First-principles data

Q: What does PBEsol give for Rb2HOBr (P21/m) (-1% uniaxial strain along [001])?
A: The strain energy is 0.184 meV per atom and the uniaxial normal stress (compression negative) is -0.230 GPa.

Q: What does r²SCAN give for Zn2SeTe (P3m1)?
A: The density is 5.463 g/cm³, the average nearest-neighbor distance is 2.518 Å, the a-axis lattice constant is 4.163 Å, the unit-cell edge length c is 13.66 Å and the mean distance d_avg of the 4 nearest atoms from the Zn site is 2.555 Å.

Q: What does HSE06 give for Au2CdSiS3Te (Cm)?
A: The heat of formation is -0.32 eV/atom.

Q: What does HSE06 give for Ni2SiO4 (Fd-3m) (+0.8% biaxial strain in the (110) plane)?
A: The density is 5.290 g/cm³, the average nearest-neighbor distance is 1.775 Å, the shortest Si–X distance (X in the first shell) is 1.658 Å, the longest center-to-vertex distance in the Si coordination polyhedron is 1.659 Å and the out-of-plane strain ε⊥ for the (110) orientation is -0.637 %.
Measurements on unstrained Ni2SiO4 (spinel, Fd-3m) find a density of 5.35 g/cm³ (298 K, X-ray).

Q: What does r2SCAN+rVV10 give for CuMn2InTe4 (I-42m)?
A: The calculated smallest direct gap is 1.296 eV.

Task: estimate the HISS result for Pd7Ni (Fm-3m).
Answer: net magnetic moment μ 0.48 Bohr magnetons per atom

Q: What does r²SCAN give for Ca4PAsO (I4mm)?
A: The density is 3.005 g/cm³, the average nearest-neighbor distance is 2.554 Å, the a-axis lattice constant is 4.521 Å, the unit-cell edge length c is 15.26 Å and the mean distance d_avg of the 9 nearest atoms from the As site is 3.149 Å.

Task: estimate the r²SCAN result for W2GeP (Cmm2).
Answer: volume per atom 14.5 Å^3/atom

Q: What does PBE0 give for Al5As3Sb2 (R3m)?
A: The calculated smallest direct gap is 2.007 eV.

Task: estimate the r²SCAN result for Sr3ZnGe3Si2 (P-62m).
Answer: density 4.579 g/cm³, average nearest-neighbor distance 2.688 Å, a-axis lattice constant 7.344 Å, unit-cell edge length c 4.677 Å and mean distance d_avg of the 12 nearest atoms from the Ge site 3.315 Å

Task: estimate the PBEsol result for Nb2AlC MAX phase (P63/mmc).
Answer: DOS near EF (about ±0.2 eV) 0.398 states/eV per atom

Task: estimate the r²SCAN result for Ga5AlAs4Sb2 (Pmm2).
Answer: heat of formation -0.38 eV/atom

Task: estimate the r²SCAN result for Ni2In-type SrF2.
Answer: volume per atom 14.0 Å^3/atom
Experiment gives SrF2 (Fm-3m) a volume of 15.54 Å³/atom (diffraction).

Q: What does MN15-L give for NbIrTiAl (F-43m) (remark: not the ground state)?
A: The calculated band gap is 0.00 eV.

Q: What does PBEsol give for ScZn2Sb (I4/mmm)?
A: The volume per atom is 18.6 Å^3/atom.

Task: estimate the PET-OMat-S (machine-learned potential) result for Sc4InYN6 (C2/m).
Answer: incompressibility 178 GPa

Q: What does PBEsol give for NaGaSe2 (R-3m)?
A: The single-crystal elastic constant C13 is 22.32 GPa, the single-crystal elastic constant C33 is 75.81 GPa, the single-crystal elastic constant C44 is 24.17 GPa, the νH is 0.260, the longitudinal sound speed in the polycrystalline material is 4.148 km s⁻¹ and the transverse elastic wave velocity in the polycrystal is 2.362 km s⁻¹.

Q: What does PET-OMat-S (machine-learned potential) give for Sc3RhAl3Sn2 (P-62m)?
A: The incompressibility is 85 GPa.

Task: estimate the PBEsol result for InAl4AsSb4 (R3m) (-1.5% uniaxial strain along [11-20]) (remark: without LO-TO splitting).
Answer: maximum zone-center phonon frequency (no LO-TO splitting) 350 1/cm

Q: What does r²SCAN give for Ag2Al3 (I4/mmm)?
A: The density is 5.874 g/cm³, the average nearest-neighbor distance is 2.671 Å, the a-axis lattice constant is 3.519 Å, the unit-cell edge length c is 13.54 Å and the mean distance d_avg of the 14 nearest atoms from the Ag site is 3.015 Å.

Task: estimate the r²SCAN result for Zr2Nb2VN5 (P3m1).
Answer: density 7.420 g/cm³, average nearest-neighbor distance 2.206 Å, a-axis lattice constant 2.980 Å, unit-cell edge length c 14.23 Å and mean distance d_avg of the 6 nearest atoms from the Zr site 2.298 Å

Q: What does r²SCAN give for In6AlN6Sb (R3m)?
A: The volume per atom is 17.1 Å^3/atom.

Task: estimate the BEEF-vdW result for CdSnZn2Te4 (I-4).
Answer: volume per atom 36.0 Å^3/atom

Task: estimate the HSE06 result for VTa2B2 (P4/mbm) (remark: without LO-TO splitting).
Answer: maximum zone-center phonon frequency (no LO-TO splitting) 700 1/cm

Task: estimate the LAK result for Ca2Sn2SiP (P4mm).
Answer: DOS near EF (about ±0.2 eV) 0.327 states/eV per atom

Q: What does PET-OMat-S (machine-learned potential) give for Zr5Mo (C2/m) (+2.4% biaxial strain in the (001) plane)?
A: The strain energy is 8.779 meV per atom and the avg. in-plane stress (+ = tension) is 2.636 GPa.

Task: estimate the SevenNet-l3i5 (machine-learned potential) result for Rb3BrI2 (P-3m1).
Answer: heat of formation -1.69 eV/atom

Q: What does r²SCAN give for LaAlF6 (Fm-3m)?
A: The volume per atom is 17.7 Å^3/atom.

Q: What does r²SCAN give for YScC (P2/m) (+1.6% uniaxial strain along [010])?
A: The a-axis lattice constant is 5.959 Å, the cell length b is 3.547 Å, the unit-cell edge length c is 6.085 Å, the density is 3.914 g/cm³, the average nearest-neighbor distance is 2.350 Å and the shortest Sc–X distance (X in the first shell) is 2.273 Å.

Task: estimate the rVV10 result for Hf2TaVS4Se4 (C2/m).
Answer: volume per atom 22.6 Å^3/atom

Task: estimate the PET-OMat-S (machine-learned potential) result for Cs4BaSr3Bi4 (I-42m) (-0.8% biaxial strain in the (001) plane).
Answer: volume per atom 52.5 Å^3/atom

Q: What does r2SCAN+D3(BJ) give for Ca2SiSe4 (Ama2) (remark: doubtful: it includes the strain energy of another functional's geometry)?
A: The heat of formation is -1.54 eV/atom.